DFT results

Crystal  Space group  System  Method  Remark  Result  experimental value
monoclinic YInAl₂N₄  Cm, no. 8  lattice fixed to that of YInGa₂N₄  r²SCAN  -  me* 0.20 m_e  -
GaAlAsSb  Pmm2  -  HSE06  -  computed Eg^dir 0.913 eV  -
wurtzite CdSe  P63mc  -  BLYP  -  mean atomic volume 31.6 Å³ per atom  volume 28.05 Å³/atom (diffraction)
cubic NbMoCo₄  F4̄3m, no. 216  +3% axial strain in the [111] direction  LDA  -  density of states within about 0.2 eV of the Fermi energy 1.751 states/eV per atom  -
vacancy-ordered double perovskite Rb₂SnBr₆  -  lattice fixed to that of Cs₂SnBr₆  PBEsol  -  Δn (ne − no) 0.000  -
hexagonal Mn₃Fe₃Pb₂  P6̄m2, no. 187  -  PET-OMat-S (machine-learned potential)  -  lowest zone-center optical phonon frequency (negative if imaginary) 75.32 cm^-1  -
monoclinic Co₂Ag₂Al₃  Cm, no. 8  +1% axial strain in the [001] direction  EAM (force field)  doubtful: it relaxed to a cell whose proportions differ from the given one's by over 8%  mean atomic volume 15.2 Å³ per atom  -
monoclinic Ge₂Sb₂Te₅  Cm, no. 8  -  LDA  -  mean atomic volume 29.3 Å³ per atom  -
NiSBr  -  2D sheet, uniaxial strain εxx = +3%, x ∥ shortest lattice vector  LDA  -  in-plane transverse strain -0.909 %  -
trigonal Cs₄Au₆S₅  P31m, no. 157  at 0.5 gigapascals  r²SCAN  -  mean atomic volume 32.3 Å³ per atom  Cs4Au6S5 (P31m) at ambient pressure: volume 32.04 Å³/atom (diffraction)
CuAlTe2  R-3m  -  PBE  -  formation enthalpy -0.15 eV per atom  -
In2GaAlN4  Cm  -  PBEsol  -  me* 0.12 m_e  -
trigonal GeSi₂  P3m1, no. 156  -  PET-OMat-S (machine-learned potential)  -  mean atomic volume 21.4 Å³ per atom  -
Ta2W2GeSi7  Imm2  -  PET-OMat-S (machine-learned potential)  -  bulk elastic modulus 187 GPa  -
monoclinic Sc₃In₂AlN₆  C2/m, no. 12  (001)-plane biaxial strain: +1.5%  PBE  -  me* 0.59 m_e  -
monoclinic WMoGe₂Si₂  Cm, no. 8  -  PBE  -  mean atomic volume 14.5 Å³ per atom  -